Within DFT-PBEsol, Ce2RuAlO6 [P4/mmm] is found to have a lattice constant a of 5.396 Å, a lattice constant c of 3.818 Å, a density of 7.532 g/cm³, a mean distance to the nearest neighbour of 2.030 Å, a shortest distance from Ru to its first shell of neighbours of 1.909 Å and a longest distance from Ru to its first shell of neighbours of 1.980 Å. Within vdW-DF2, ScGaN2 [P3m1] is found to have a volume of 14.1 Å³/atom. Within DFT-PBE, α-sodium vanadium trioxide [C2/c] (-2% equibiaxial strain in (001)) (remark: doubtful) is found to have a mean electron effective mass of 4.81 m_e. Within PET-OMAD-S (machine-learned potential), SiC7 [P-43m] is found to have a volume of 6.8 Å³/atom. Within DFT-PBEsol, Ta3NbC4 [C2/m] ((001)-plane biaxial strain: +3%, cell clamped out of plane) is found to have a density of states within about 0.2 eV of the Fermi level of 0.356 states/eV per atom, an energy relative to the unstrained cell of 47.23 meV/atom and a mean in-plane stress, positive in tension of 21.46 GPa. Mn3Zn2C [P4132] was studied in DFT-PBE, where its largest spin moment on one atom equals 1.910 μB. In6PAs4Sb [P3m1] was studied in DFT-PBE, where its lattice constant a equals 4.398 Å, its lattice constant c equals 21.59 Å, its density equals 5.241 g/cm³, its mean distance to the nearest neighbour equals 2.669 Å, its shortest distance from As to its first shell of neighbours equals 2.662 Å and its longest distance from As to its first shell of neighbours equals 2.689 Å. Within DFT-PBE, ScGaAl2N4 [P3m1] is found to have a mean electron effective mass of 0.26 m_e. Ni8GeSi3 [Pm] (-3.6% [001] uniaxial strain) was studied in DFT (r2SCAN), where its density of states within about 0.4 eV of the Fermi level equals 0.384 states/eV per atom. Within DFT (r2SCAN), Li2Sn [Fm-3m] (with the lattice vectors of Mg2Sn) is found to have a mean distance to the nearest neighbour of 2.923 Å and a mean distance from the Li site to its 4 nearest neighbours of 2.923 Å. Within MACE-MPA-0 (machine-learned potential), Ta2Nb4C3 [C2/m] (C2/m order with 50% unlike pairs) (remark: without LO-TO splitting) is found to have a highest zone-center phonon frequency of 606 cm-1. Within DFT-PBEsol, Hf3Nb5N8 [Fmm2] (-3% equibiaxial strain in (001)) is found to have an energy relative to the unstrained cell of 42.15 meV/atom and a mean in-plane stress, positive in tension of -21.72 GPa. Within r²SCAN+D4, CaMg2Bi2 [P-3m1] is found to have a mean electron effective mass of 0.30 m_e. Within DFT-PBEsol, Li5SbO5 [C2/m] is found to have a formation energy of -1.92 eV/atom. copper thiogallate (CuGaS2) [Pmn21] was studied in DFT-PBEsol, where its volume equals 15.6 Å³/atom. In the lab, CuGaS2 (I-42d) shows a volume of 18.72 Å³/atom (diffraction). Within DFT-PBEsol, SnGe [I-4m2] is found to have a volume of 22.6 Å³/atom. Ba2BiTaO6 [R-3] (+2.4% biaxial strain in the (10-10) plane) was studied in PET-OMAD-S+D3(BJ) (machine-learned potential) (remark: doubtful: the cells may differ in a second way, such as a distortion that only some of them made, so their differences needn't come from the stated change), where its energy relative to the unstrained cell equals 5.190 meV/atom and its mean in-plane stress, positive in tension equals 3.519 GPa. Within DFT (r2SCAN), VHf7Si8 [Pmmm] is found to have a volume of 16.9 Å³/atom. Within MACE-MPA-0 (machine-learned potential), Al3O4 [Imma] (remark: doubtful: it relaxed to a cell whose proportions differ from the given one's by over 8%) is found to have a shear modulus (Hill average) of 51.05 GPa, a Young's modulus (Hill average) of 138.8 GPa, a Poisson's ratio (Hill average) of 0.360, a longitudinal speed of sound in a polycrystal of 8.085 km/s, a transverse speed of sound in a polycrystal of 3.783 km/s and an elastic Debye temperature of 595.8 K. Sc5GaN6 [C2/m] was studied in DFT-PBEsol, where its calculated smallest direct gap equals 0.370 eV. Within DFT-PBE, CaSnTi2O6 [Pmm2] is found to have a hole mass (harmonic mean over directions) of 1.214 m_e. WMoS2Se2 [P-6m2] (-3% equibiaxial strain in (0001)) was studied in GFN1-xTB (tight binding) (remark: doubtful: it relaxed to a cell whose proportions differ from the given one's by over 8%), where its volume equals 17.2 Å³/atom. Within DFT-PBEsol, HgZnSn2O6 [R3] (remark: doubtful) is found to have a hole mass (harmonic mean over directions) of 2.871 m_e. ScInO3 [R-3] (+0.5% equibiaxial strain in (0001)) was studied in DFT-PBEsol, where its lattice constant a equals 5.484 Å, its lattice constant c equals 15.14 Å, its density equals 5.251 g/cm³, its mean distance to the nearest neighbour equals 2.075 Å, its shortest distance from In to its first shell of neighbours equals 2.184 Å and its longest distance from In to its first shell of neighbours equals 2.193 Å.